Ag2GeS3 (Cmc21): calculated and measured properties

Direct gap. Calculations give 0.57 eV with GGA-PBEsol, 1.59 eV with GW (G0W0 from r2SCAN), 1.66 eV with evGW0@r2SCAN, 0.51 eV with vdW-DF3-opt2, 0.57 eV with GGA-PBE, 1.13 eV with r²SCAN, 0.53 eV with rev-vdW-DF2, 0.57 eV with LDA, 1.65 eV with GLLB-SC, on the r2SCAN structure, 1.83 eV with HSE06, 0.77 eV with OFR2, 2.52 eV with PBE0, 0.98 eV with MS-B86bl and 1.59 eV with mBJ. In the lab it is 2.13 eV (smallest direct gap, powder, UV-vis diffuse reflectance).

Density. Calculations give 4.76 g/cm³ with r²SCAN, 4.85 g/cm³ with r2SCAN+rVV10, 4.91 g/cm³ with HSEsol, 4.932 g/cm³ with GGA-PBEsol, 4.629 g/cm³ with GGA-PBE, 4.76 g/cm³ with r2SCANh, 4.69 g/cm³ with HSE06 and 4.94 g/cm³ with HSE06+D3. In the lab it is 4.82 g/cm³ (orthorhombic, experimental) and 4.828 g/cm³ (orthorhombic, calculated from lattice parameters, X-ray).

Formation energy. Calculations give -0.231 eV/atom with BEEF-vdW, -0.188 eV/atom with MS2, -0.279 eV/atom with r2SCAN-L, -0.229 eV/atom with MACE-MPA-0 (machine-learned potential), -0.296 eV/atom with r²SCAN, -0.32 eV/atom with PBE0, -0.237 eV/atom with GGA-PBEsol, -0.282 eV/atom with HSE06+D3, -0.229 eV/atom with GGA-PBE, -0.195 eV/atom with revPBE+D3, -0.24 eV/atom with OFR2, -0.31 eV/atom with HSEsol, -0.336 eV/atom with vdW-DF2 and -0.313 eV/atom with HSE06. Experiment gives -198 kJ/mol, or -0.342 eV/atom (formation enthalpy, 298 K, EMF).

Volume. Calculations give 22.7 Å³/atom with HSE06, 21.58 Å³/atom with GGA-PBEsol, 23.19 Å³/atom with rVV10, 21.21 Å³/atom with SOGGA, 22.66 Å³/atom with PBE0, 22.26 Å³/atom with optB86b-vdW, 21.88 Å³/atom with OFR2, 21.82 Å³/atom with AM05, 22.36 Å³/atom with r²SCAN, 22.99 Å³/atom with GGA-PBE, 22.81 Å³/atom with optB88-vdW, 20.83 Å³/atom with LDA, 21.45 Å³/atom with revPBE+D3 and 22.41 Å³/atom with rev-vdW-DF2. Experiment gives 22.06 Å³/atom (diffraction).

Band gap. Calculations give 1.89 eV with B3LYP, on the r2SCAN structure, 1.65 eV with HSE06, 0.38 eV with LDA, 0.36 eV with PBE+D3, 0.42 eV with GGA-PBEsol, 0.56 eV with PBEsol+D3(BJ), 2.38 eV with PBE0, 0.51 eV with WC, 1.16 eV with LAK, 2.05 eV with GW (G0W0 from HSE06), 0.94 eV with r²SCAN, 1.46 eV with GW (G0W0 from r2SCAN), 1.28 eV with LAK, on the r2SCAN structure and 0.40 eV with GGA-PBE. Experiment gives 1.98 eV (optical absorption edge) and 2.04 eV (optical gap, extrapolated as for an indirect gap, at an unstated temperature, by diffuse reflectance, on a polycrystalline sample).

Lattice thermal conductivity at 300 K. Calculations give 0.388 W/(m K) with PET-OMat-S (machine-learned potential), 0.651 W/(m K) with GGA-PBEsol and 0.382 W/(m K) with r²SCAN. In the lab it is 0.26 W/(m K) (thermal conductivity, polycrystal, 91% dense, 300 K, PPMS thermal transport).